Simulation summary

- cubic WRh7 [Fm-3m], V_{Rh}^0 defect (next to 12 Rh), 32 atoms per supercell: r²SCAN electronic DOS in a window of about ±0.4 eV centered on the Fermi energy 1.045 states/eV per atom
- famatinite-type Cu3AsSe4, Mo_{As} defect, sublattice concentration 1/4: BEEF-vdW electronic DOS in a window of about ±0.4 eV centered on the Fermi energy 0.446 states/eV per atom
- Mn2FeB2 [P4/mbm]: HISS computed energy band gap 0.00 eV
- orthorhombic LaIrIn4 [Pmma], V_{Ir}^0 defect, 24 atoms per supercell: HSE12 (remark: doubtful: the average over energy may be far from the value at the Fermi level itself, and can even change the other way) electronic DOS in a window of about ±0.4 eV centered on the Fermi energy 0.294 states/eV per atom
- monoclinic RuCo5Al6 [C2/m], Ni_{Co} defect (site 1 of 3), sublattice concentration 1/15: r2SCAN+rVV10 substitution energy -0.20 eV
- monoclinic wolframite-type cupric tungstate [P2/c]: r²SCAN (remark: not the ground state) max. atomic spin moment m_s 0.707 μ_B; vs experiment: CuWO4 (P-1): ordered moment 0.67 μB (for Cu)
- rhombohedral CoTeS2 [R-3m], P_{S} defect, doped with 12.5% phosphorus: MVS electronic DOS in a window of about ±0.4 eV centered on the Fermi energy 0.476 states/eV per atom
- tetragonal Cu9Zn2Ge [P4/mmm], Cd_{Zn} defect, sublattice concentration 1/8: HSE electronic DOS in a window of about ±0.4 eV centered on the Fermi energy 0.219 states/eV per atom